triclinic AgMnInS3 (P1)
functional: HSE06
volume: 24.0 Å³/atom

Sc4Cu3 (R-3m)
functional: r2SCAN
volume: 18.7 Å³/atom

trigonal KInS2 (P3m1)
functional: PET-OMat-S (machine-learned potential)
volume: 27.0 Å³/atom
measured: KInS2 (C2/c): volume = 27.91 Å³/atom (diffraction)

L12 CoPt3, -1.5% biaxial strain in the (001) plane
functional: PBEsol
volume: 13.9 Å³/atom
measured: unstrained CoPt3 (Pm-3m): volume = 14.06 Å³/atom (diffraction)

cubic TiRhCuGa (F-43m), +2.4% biaxial strain in the (111) plane
functional: PBEsol
volume: 14.0 Å³/atom

tetragonal BaMg3Te4 (P4/mmm)
functional: PBEsol
volume: 30.7 Å³/atom

InAu2Bi (Pm), at 2 GPa
functional: HSE06
remark: doubtful: it relaxed to a cell whose proportions differ from the given one's by over 8%
volume: 22.3 Å³/atom

trigonal CrGa2S4 (P-3m1), +1.5% biaxial strain in the (0001) plane
functional: r2SCAN+rVV10
volume: 20.6 Å³/atom

Ca3GaO (Pm-3m), +1.6% biaxial strain in the (001) plane
functional: r2SCAN
remark: doubtful: the k-mesh, or the interpolation on it, may be too coarse
volume: 22.1 Å³/atom

orthorhombic Mg2CdTe3 (Cmc2_1)
functional: r2SCAN
volume: 34.3 Å³/atom

tetragonal Nb3W2V (P4/mmm)
functional: HSE06
volume: 16.3 Å³/atom

monoclinic Ag2CdGeSe3Te (Cm)
functional: LDA
volume: 26.2 Å³/atom